CuNaS4SiZn (I-4) by r2SCAN meta-GGA → density ρ 3.23 g/cm³, decomposition energy (negative if stable) 27 meV per atom, cohesive energy of the solid 3.75 eV/atom
Al5B8 (I4/mmm) by r2SCAN meta-GGA → magnetization M 0.00 μ_B/atom
YFe11Al (P4/nmm) by r2SCAN meta-GGA → theoretical energy band gap 0.00 eV
Al2Ir4Sb3Ta3 (P-43m) by r2SCAN+rVV10 → elastic shear modulus 76 GPa, Young modulus 202 GPa
Rb4NaSnWO3F9 (R3m) by r2SCAN meta-GGA → energy gain on self-trapping of an excess electron 1.59 eV, electron polaron level below the CBM 3.68 eV, electron self-trapping energy at a metal or metalloid site 1.59 eV
lanthanum vanadate (LaVO4) (I41/a) by r2SCAN+rVV10 → B0 140 GPa; vs experiment: LaVO4 (P21/c): bulk modulus 106 GPa (equation of state)
MgSnY (I4/mmm) by r2SCAN meta-GGA → magnetization M 0.00 μ_B/atom
LaOsRuSi2 (Cmme), (100) surface plane by r2SCAN meta-GGA → E_surf 1.38 J m⁻²
Fe3Ni (P4/mmm) by r2SCAN meta-GGA → E_form -0.04 eV/atom
Cu15Nb4S20Ta (R3m) by r2SCAN meta-GGA → magnetization M 0.00 μ_B/atom
NaTa4Bi (P4/nmm) by r2SCAN meta-GGA → B0 61 GPa
PbCd2S3 (Pmn21), carriers: holes by HSE06 with spin-orbit coupling where it matters, averaged at 300 K, over all directions → average effective mass of holes with the HSE06 hybrid functional 1.39 mₑ
Fe4P2Y (P42/mnm), double counting: fixed, kelvin: 600 by r2SCAN+DMFT at 600 K with a fixed double counting, paramagnetic → DMFT-calculated electronic gap of the paramagnet 0.0 eV, largest PM-state long-lived site magnetic moment along one axis calculated with DMFT 0.78 μ_B, largest single-axis instantaneous local moment from dynamical mean-field theory 1.94 μ_B
NASICON-type magnesium titanium phosphate, (2-1-16) surface plane by r2SCAN meta-GGA (remark: may be polar) → E_surf 0.98 J m⁻²
MgNi4O8 (R-3m), (0001) surface plane by HSE06, as a correction to r2SCAN+U+rVV10 (remark: about 1.9 eV more on a face of like energy; a learned potential puts a cut that couldn't be used 0.11 J/m² lower) → HSE06 depth of the valence band maximum below the vacuum level 5.25 eV, electron affinity χ calculated with HSE06 3.33 eV
As2BaMgPb (R-3m) by rev-vdW-DF2 → density ρ 5.85 g/cm³, decomposition energy (negative if stable) -1 meV per atom
N5Ti4W (I4/m) by r2SCAN meta-GGA → E_form -1.56 eV/atom
Ag15Al7Ga8Se32SrZn (P-4) by HSEsol → magnetization M 0.00 μ_B/atom
Ge5Te2 (P-3m1) by r2SCAN+rVV10 → elastic shear modulus 27 GPa, Young modulus 70 GPa
BaC6Hf3O6Ti6 (C2/m) by r2SCAN meta-GGA → atomic volume 13.0 Å3/atom
Ca3MgCdO5 (Cm) by r2SCAN meta-GGA → lightest principal electron mass 0.37 mₑ, electron effective mass in the heaviest direction 0.42 mₑ, splitting between the lowest and next conduction bands at the conduction band minimum 2.71 eV, minimum energy separation to the next conduction band for states near the CBM 2.53 eV, energy separation between the CBM and the opposite-spin conduction band edge 0.00 eV, mh* along the lightest direction 0.80 mₑ
CdO7WY2 (Cmcm) by r2SCAN meta-GGA → E_form -2.88 eV/atom
AlFe2V (P4/mmm) by r2SCAN meta-GGA → density ρ 6.96 g/cm³, decomposition energy (negative if stable) 12 meV per atom, cohesive energy of the solid 4.65 eV/atom
Ho2NaO4Rb (P-6m2) by r2SCAN meta-GGA (remark: 4f moments left out) → magnetization M 0.00 μ_B/atom
BiSi3Th4 (R-3m) by r2SCAN+rVV10 → elastic shear modulus 48 GPa, Young modulus 122 GPa
Sc2Hf2C3Cl2 (P-3m1) by r2SCAN meta-GGA → density ρ 6.52 g/cm³, cohesive energy of the solid 6.61 eV/atom, density of states at the Fermi level 0.121 per eV per atom
InMg2O6Ta (R3) by GGA-PBEsol → magnetization M 0.00 μ_B/atom
Co3Fe3Na2Se6 (P3) by r2SCAN meta-GGA → atomic volume 19.2 Å3/atom
VRe4B3 (I4/mcm) by r2SCAN meta-GGA → E_form -0.30 eV/atom
AsKO6Te (Imma) by r2SCAN meta-GGA → density ρ 4.82 g/cm³, cohesive energy of the solid 3.93 eV/atom
fergusonite yttrium niobate (C2/c), (010) surface plane by r2SCAN meta-GGA → E_surf 0.80 J m⁻²
YZr4C4N (I4/mmm) by GGA-PBEsol → atomic volume 13.0 Å3/atom